Calculated properties

At the SevenNet-l3i5 (machine-learned potential) level, monoclinic Hf₂WTiO₈ in Pm shows an atomic volume of 12.1 Å³/atom. According to r2SCAN, monoclinic TiGeSiO₆ in P2 (uniaxial strain ∥ [010]: -2%) has a distance from Si to its farthest first-shell neighbor of 1.618 angstrom and a mean strain normal to the load axis of 0.870 %. At the PBE level, hexagonal Zn₂Sc₂O₅ in P6₃/mmc shows an average electron effective mass of 0.33 mₑ. According to PET-MAD-S 1.6 (machine-learned potential), HfTiCu2Ge2 in Cmmm has an E_f of -0.51 eV per atom. Experimentally, unstrained Ni0.75Mn0.25 (Pm-3m) has a saturation moment per atom of 1.02 μB (atomically ordered). According to r2SCAN, L12 MnNi₃ in Pm3̄m ((111) in-plane biaxial strain of +1%, no out-of-plane cell relaxation) has a magnetization M of 1.38 μB per atom. According to PET-OMAD-S (machine-learned potential), rhombohedral YAlN₂ in R3̄m has a GH of 94.22 GPa, an isotropic Young's modulus in the Voigt–Reuss–Hill (VRH) scheme of 244.3 GPa, a c11 of 346.4 GPa, a c12 of 152.6 GPa, a c13 of 94.97 GPa and a c33 of 422.7 GPa. According to PBEsol, monoclinic LaLuF₆ in P2/m (remark: doubtful) has a theoretical smallest valence-to-conduction band gap at the same k-point of 6.562 eV. In experiments on InP (F-43m), the formation enthalpy is -75 kJ/mol, or -0.39 eV/atom (298 K, thermochemical tables). According to optB88-vdW, wurtzite InP in P6₃mc has an E_f of -0.22 eV per atom. At the LDA level, HfZr2TiO8 in Pmm2 shows a harmonic mean of the directional hole effective masses of 1.532 mₑ. Measurements on NiAs (niccolite, P63/mmc) at ambient pressure find a band gap of 0 eV (metallic, no gap). According to revPBE, niccolite (NiAs) (at p = 5 GPa) has a theoretical band gap Eg of 0.00 eV. At the RPBE level, monoclinic Ge₄WPbO₈ in P2/m shows a N(E) within ~0.4 eV of EF of 0.167 states/eV per atom. At the PET-MAD-S 1.6 (machine-learned potential) level, zincblende SnGe (remark: without LO-TO splitting) shows a highest Γ-point phonon frequency of 227 1/cm. According to PBEsol, HgZn3S4 in Pm (at 4.5 GPa) has an atomic volume of 19.6 Å³/atom. At the PBEsol level, Pb2ZrTiO6 in I4mm (-1.5% biaxial strain in the (001) plane) shows a lattice strain perpendicular to the (001) planes of 2.676 %. At the PBEsol level, Ba2HfRuO6 in P4/mmm (-1.6% biaxial strain in the (001) plane) (remark: not the ground state; doubtful) shows a strain energy per atom of 9.400 meV per atom and a ⟨σ∥⟩ (tension positive) of -6.614 GPa. At the r2SCAN level, tetragonal Li₅AgO₂S in P4/mmm (uniaxial strain ∥ [100]: -1.5%) (remark: doubtful) shows a harmonic mean of the directional hole effective masses of 1.138 mₑ. At the PBE level, zincblende CdO ((110) in-plane biaxial strain of +2%, no out-of-plane cell relaxation) shows a strain energy per atom of 7.852 meV per atom and a ⟨σ∥⟩ (tension positive) of 3.696 GPa. According to r2SCAN, monoclinic LiCaMnF₆ in Cc has a max. atomic spin moment ms of 3.740 μB. According to MACE-MPA-0 (machine-learned potential), hexagonal CsRbMg₂Cl₆ in P6̄m2 (-3% isotropic strain within the (0001) plane) has a strain energy per atom of 5.869 meV per atom and a ⟨σ∥⟩ (tension positive) of -1.220 GPa. When InTaO4 (P2/c) is measured, the volume is 11.98 Å³/atom (diffraction). According to LDA, InTaO4 in P-4m2 has an atomic volume of 10.8 Å³/atom. At the PBE level, Tl2Ga2SeTe3 in Cmcm shows an E_f of -0.41 eV per atom. At the PBE level, trigonal W₂S₃Se in P3m1 (remark: doubtful: it includes the strain energy of another functional's geometry) shows an E_f of -0.79 eV per atom. At the SevenNet-0 (machine-learned potential) level, orthorhombic PtPdGeSi in Pmc2₁ shows a bulk modulus of 131 GPa. In experiments on unstrained NdS (NaCl type, Fm-3m), the band gap is 0 eV (a metal, no gap). At the PBE level, cubic NdS in Fm3̄m (+2% isotropic strain within the (001) plane) shows a theoretical band gap Eg of 0.00 eV.